First-principles data

Within PBEsol, monoclinic W3TiSi5 (space group No. 8) is found to have a V/N of 13.9 Å³/atom. When unstrained ZrSi2 (Cmcm) is measured, the volume is 16.71 Å³/atom (diffraction). Within PBE, C49 ZrSi2 (+3.6% (001) biaxial strain) is found to have a V/N of 17.7 Å³/atom. As measured, ZrSiO4 (I41/amd) has a volume of 10.94 Å³/atom (diffraction). ZrSiO4 (space group Cmmm) was studied in MACE-MPA-0 (machine-learned potential), where its V/N equals 10.5 Å³/atom. trigonal AlBN2 (space group No. 164) (under an applied pressure of 6 GPa) was studied in PBE+D3(BJ), where its V/N equals 10.6 Å³/atom. Within MACE-MPA-0 (machine-learned potential), monoclinic W3MoSi8 (space group No. 12) (uniaxial [010] strain of -1.5%) is found to have a V/N of 13.4 Å³/atom. Within LDA, tetragonal Sr2HfZrO6 (space group No. 123) is found to have a V/N of 13.6 Å³/atom. Within MACE-MPA-0 (machine-learned potential), monoclinic Mg4CdZnAs4 (space group No. 6) is found to have a V/N of 21.8 Å³/atom. Within r2SCAN, monoclinic Sn4Ge3Si5 (space group No. 8) is found to have a V/N of 26.9 Å³/atom. Within PET-OMat-S (machine-learned potential), orthorhombic FeTeSe (space group No. 31) (+2% (001) biaxial strain) is found to have a V/N of 19.5 Å³/atom. Experimentally, unstrained Ca2In (Pnma) has a volume of 32.53 Å³/atom (diffraction). orthorhombic Ca2In (space group No. 62) (+2% (001) biaxial strain) was studied in PET-OMAD-S (machine-learned potential), where its V/N equals 31.6 Å³/atom. Within SevenNet-0 (machine-learned potential), orthorhombic SnSiO4 (space group No. 65) (+2% (001) biaxial strain) is found to have a V/N of 10.5 Å³/atom. Within SevenNet-l3i5 (machine-learned potential), tetragonal Pb2ZrTiO6 (space group No. 123) (under an applied pressure of 9 GPa) is found to have a V/N of 13.1 Å³/atom. Within PET-OMat-S (machine-learned potential), orthorhombic Cs2Pb2Br5I (space group No. 65) (-0.8% (010) biaxial strain) is found to have a V/N of 44.3 Å³/atom. CuPt-ordered In2AsSb was studied in PET-MAD-S 1.6 (machine-learned potential), where its V/N equals 31.6 Å³/atom. Experimentally, AgCl (Fm-3m) has a volume of 21.33 Å³/atom (diffraction). AgCl (space group F-43m) was studied in GFN1-xTB (tight binding), where its V/N equals 27.7 Å³/atom. Within SCAN, tetragonal TaNiGe2 (space group No. 139) is found to have a V/N of 14.5 Å³/atom.